First-principles data

optB88-vdW gives a two-dimensional (2D) nanosheet of ScSbSTe2 (space group R3m) (2L) (remark: doubtful) a conduction band minimum below the vacuum level of 3.4 eV.

LDA predicts that a sheet of 2H-WS2 (space group P63/mmc) (3 layers) has a conduction band minimum below the vacuum level of 4.3 eV. Measurements on WS2 (R3m) find an electron affinity of 3.62 eV (film, 1 layer, inverse photoemission with UPS).

optB86b-vdW gives a Si2CGe(11-20) slab (space group P3m1) (3.5 Å thin film) a conduction band minimum below the vacuum level of 4.5 eV.

r2SCAN+D4 gives a zinc-blende cadmium oxide(110) slab (7.3 Å thin film) a conduction band minimum below the vacuum level of 5.0 eV.

r2SCAN predicts that a zinc-blende Si0.5Ge0.5(110) slab (space group F-43m) (d_slab = 9.9 Å, hydrogen termination) has a conduction band minimum below the vacuum level of 3.3 eV.

PBEsol gives a tin disulfide(001) slab (space group Fd-3m) (10.4 Å thin film) a conduction band minimum below the vacuum level of 5.1 eV. As measured, SnS2 (2H polytype, hexagonal layered, P-3m1) has an electron affinity of 4.16 eV (single crystal, (001) face, 300 K, IPES and XPS secondary electron cut-off).

SCAN predicts that a two-dimensional (2D) nanosheet of ordered GeS0.5Se0.5 (space group P21/m) (3L) has a conduction band minimum below the vacuum level of 3.6 eV.

HSE06@PBE predicts that a pyrite platinum diphosphide(001) slab (11.4 Å thin film) (remark: doubtful: the step to a band edge, which was taken from another method's bands, may not hold here) has a conduction band minimum below the vacuum level of 5.2 eV.

PBEsol gives an alpha-cristobalite-like carbon dioxide(100) slab (4.1 Å thin film) a conduction band minimum below the vacuum level of 3.4 eV.

LDA predicts that a two-dimensional (2D) nanosheet of SnPtS2Se2 (space group Pm) (2L) (remark: doubtful) has a conduction band minimum below the vacuum level of 4.7 eV.

PBEsol gives the (010) surface of SnGeO4 (space group Cmmm) (6.6 Å film) a conduction band minimum below the vacuum level of 6.4 eV.

PBE gives the (110) facet of hawleyite (cadmium sulfide) (18.6 Å thin film) a conduction band minimum below the vacuum level of 4.6 eV. Experiment gives CdS (P63mc) an electron affinity of 4.5 eV.

PBE+D3(BJ) gives an ordered Ge0.5Si0.5O2(010) slab (space group Cmmm) (6.1 Å thin film) a conduction band minimum below the vacuum level of 5.6 eV.

HSE06 gives an Al2BAs3(11-20) slab (space group P3m1) (7.7 Å thin film) a conduction band minimum below the vacuum level of 4.1 eV.

HSE06 predicts that a ScInS3(010) slab (space group Cm) (7.6 Å thin film) has a conduction band minimum below the vacuum level of 4.5 eV.

r2SCAN+D3(BJ)-ATM gives the (010) surface of β-TaNO (space group P21/c) (7.6 Å film) a conduction band minimum below the vacuum level of 2.3 eV.

PBE gives an In3P2As(11-20) slab (space group P3m1) (6.3 Å thin film) a conduction band minimum below the vacuum level of 4.6 eV.

HSE06 predicts that a two-dimensional (2D) nanosheet of 6H-cadmium iodide (space group P3m1) (3L) has a conduction band minimum below the vacuum level of 3.6 eV.

PBEsol gives a GaVC2(11-20) slab (space group P63mc) (8.3 Å thin film) a conduction band minimum below the vacuum level of 4.1 eV.

PBE gives a Sc2BiO4Br(101) slab (space group P4/mmm) (3.6 Å thin film) a conduction band minimum below the vacuum level of 3.4 eV.

LAK gives a (110) surface slab of lead selenide (~15 Å thick) a conduction band minimum below the vacuum level of 4.0 eV.

r2SCAN predicts that a silicon substitutional on germanium in a sheet of Sb2Ge3O9 (on 1 of 6 sublattice sites) has a conduction band minimum below the vacuum level of 2.0 eV.

r2SCAN predicts that a chalcopyrite cadmium tin arsenide(110) slab (space group I-42d) (4.3 Å thin film) has a conduction band minimum below the vacuum level of 4.2 eV. Experiment gives CdSnAs2 (I-42d) an electron affinity of 4.9 eV.

PBE gives a cuprite cuprous oxide(111) slab (7.3 Å thin film) a conduction band minimum below the vacuum level of 4.2 eV. When Cu2O (cuprite, Pn-3m) is measured, the electron affinity is 3.1 eV (300 K, approximate).

PBE+D3(BJ) gives a two-dimensional (2D) nanosheet of ordered In0.5Ga0.5Se0.5Te0.5 (space group R3m) (3L) (remark: doubtful) a conduction band minimum below the vacuum level of 4.6 eV.

PBE predicts that a MgLiBi(110) slab (space group F-43m) (7.0 Å thin film) (remark: doubtful: the cells may differ in a second way, such as a distortion that only some of them made, so their differences needn't come from the stated change) has a conduction band minimum below the vacuum level of 3.5 eV.

LDA gives a MgZn2O3(11-20) slab (space group P3m1) (6.4 Å thin film) a conduction band minimum below the vacuum level of 4.1 eV.

HSE06@PBE gives an ordered Cd0.5Zn0.5Se(11-20) slab (space group P3m1) (6.1 Å thin film) a conduction band minimum below the vacuum level of 3.5 eV.

PBEsol predicts that a scandium oxide(0001) slab (space group R-3c) (7.1 Å thin film) has a conduction band minimum below the vacuum level of 3.6 eV.

rev-vdW-DF2 gives an indium nitride(10-10) slab (6.2 Å thin film) a conduction band minimum below the vacuum level of 4.9 eV. In experiments on InN (P63mc), the electron affinity is 5.8 eV.

PBE gives the (10-11) surface of GaAlO3 (space group R-3) (4.1 Å film) a conduction band minimum below the vacuum level of 3.7 eV.

HSE03 gives a (0001) surface slab of tellurium (~12 Å thick) a conduction band minimum below the vacuum level of 5.0 eV.